First-principles data

When zinc-blende BP (space group F-43m) (-1.5% [111] uniaxial strain, lateral dimensions fixed) is calculated with GW (G0W0@PBE), the calculated minimum direct band gap is 4.168 eV. Experimentally, BP (F-43m) has a smallest direct gap of 4.25 eV (film, photo- and electroreflectance).